Calculated properties

Calculations on double perovskite LiLa2NbO6 (under biaxial strain of +1% in the (001) plane) with MACE-MPA-0 (machine-learned potential) yield a strain energy of 1.175 meV per atom and an avg. in-plane stress (+ = tension) of 1.388 GPa.

Calculations on Tl4H2SeSBr2 (Pm, #6) with DSH yield a calculated electronic band gap of 2.8 eV.

As measured, SrC2 (C2/c) has a = 7.045, b = 4.468, c = 7.684 Å (powder X-ray diffraction, on the paper's own axes). As measured, SrC2 (I4/mmm) has a density of 3.26 g/cm³ (X-ray density). Calculations on strontium acetylide-II with r2SCAN yield a unit cell dimension a of 7.049 Å, a unit-cell parameter b of 4.459 Å, a c lattice constant of 7.718 Å, a crystal density of 3.200 g/cm³, a mean nearest-neighbor separation of 1.755 Å and an interaxial angle β in the conventional cell of 107.2 deg.

With LDA, we obtain for HgTeSeS (C2/m, #12) (remark: doubtful: it relaxed to a cell whose proportions differ from the given one's by over 8%) a bulk modulus of 43 GPa.

With PBEsol, we obtain for SnSiGe2 (Pmc2_1, #26) a unit cell dimension a of 4.085 Å, a unit-cell parameter b of 7.115 Å, a c lattice constant of 6.763 Å, a crystal density of 4.934 g/cm³ and a mean nearest-neighbor separation of 2.457 Å.

With MACE-MPA-0 (machine-learned potential), we obtain for Ba2Y2O5 (C2/m) (remark: without LO-TO splitting) a highest-frequency Γ mode without LO–TO splitting of 483 1/cm.

Calculations on Sn6PbSi3 (R3m) with HSE06 yield a heat of formation of 0.2 eV/atom.

Calculations on Al4PAs2Sb (R3m, #160) with PBE0 yield a calculated direct band gap of 2.091 eV.

With HSE06, we obtain for V6N (P-31m) a minimum optical phonon frequency ω_min at the Γ point (imaginary modes negative) of -224.7 1/cm.

Calculations on Sc2InY3N6 (P-3m1, #164) with r2SCAN yield a heat of formation of -1.7 eV/atom.

As measured, CaCl2 (Pnnm) has a band gap of 10.5 eV (single crystal, XPS and quantum yield). With B3PW91, we obtain for calcium dichloride (Fm-3m, #225) a calculated direct band gap of 6.694 eV.

Calculations on HgZnSe2 (P3m1, #156) with PBEsol (remark: without LO-TO splitting) yield a highest-frequency Γ mode without LO–TO splitting of 220 1/cm.

With r²SCAN+rVV10, we obtain for Ga2SeTe2 (R-3m, #166) (remark: doubtful: it relaxed to a cell whose proportions differ from the given one's by over 8%; without LO-TO splitting) a highest-frequency Γ mode without LO–TO splitting of 184 1/cm.

Calculations on Ag2InGaSe4 (I-42m) with SevenNet-l3i5 (machine-learned potential) yield a minimum optical phonon frequency ω_min at the Γ point (imaginary modes negative) of 34.96 1/cm.

In experiments on unstrained GaAs (sphalerite, F-43m), the band gap is 1.42 eV (298 K). With optB88-vdW, we obtain for wurtzite GaAs (P63mc) (-1% biaxial strain in the (11-20) plane) a calculated electronic band gap of 0.4 eV.

With TM, we obtain for La2O (P4/mmm, #123) a heat of formation of -2.0 eV/atom.

With r2SCAN, we obtain for CoAgSn2 (P-3m1, #164) a resistivity ρ at 300 K of 15 micro-ohm cm.

Calculations on AsSeCl (P2_1/m, #11) with r²SCAN+D3(BJ) yield a heat of formation of -0.4 eV/atom.

With HSE06, we obtain for NbMoPd (P4/nmm, #129) (under biaxial strain of -2% in the (001) plane) a calculated electronic band gap of 0.0 eV.

Calculations on PbNbP2O8 (C2/m, #12) (same cell size and shape as BaNbP2O8) with PBEsol+DMFT yield a largest long-lived d-shell local moment in the paramagnetic state of 0.937 μB and a largest instantaneous d-shell magnetic moment of 1.494 μB.

With HSE06, we obtain for LiAuCl2 (I-42d, #122) a calculated direct band gap of 2.537 eV.

Experiment gives CdTe (F-43m) a volume of 34.01 Å³/atom (diffraction). With bond-order (force field), we obtain for zinc blende cadmium(II) telluride a volume of 34 Å3/atom.

In experiments on unstrained BiNbO4 (phase not stated), the band gap is 2.6 eV. Calculations on bismuth orthoniobate (Pbcn, #60) (same cell size and shape as BiVO4) with r2SCAN yield a calculated electronic band gap of 2.7 eV.

Calculations on ZnPb3S3Se (R3m) with BEEF-vdW yield a volume of 27 Å3/atom.

With MS2, we obtain for MgHg5S3Se3 (P3m1, #156) (remark: doubtful: it includes the strain energy of another functional's geometry) a heat of formation of -0.4 eV/atom.

With r²SCAN+rVV10, we obtain for hexagonal molybdenum(IV) telluride (-1% axial strain in the [1-100] direction) an average lateral strain of 0.224 %.

With HSEsol, we obtain for Li3PSe4 (Pmn21) a calculated electronic band gap of 2.8 eV.

Calculations on NiPtGe (F-43m) (on the lattice of PdPtGe) with vdW-DF-cx yield a total magnetic moment per atom of 0.0 Bohr magnetons per atom.

Calculations on CaRhN (P4_2/mmc, #131) with HISS yield a calculated electronic band gap of 0.0 eV.

Calculations on Sr2Ge4Sb3As (Cm, #8) with PBEsol yield a minimum optical phonon frequency ω_min at the Γ point (imaginary modes negative) of 48.36 1/cm.

With HSE06, we obtain for Ni3Pb (Pm-3m) (on the lattice of Pt3Pb) a total magnetic moment per atom of 0.5 Bohr magnetons per atom.

Calculations on BaRaPdO3 (C2/c, #15) with HSE06 yield a calculated electronic band gap of 1.6 eV.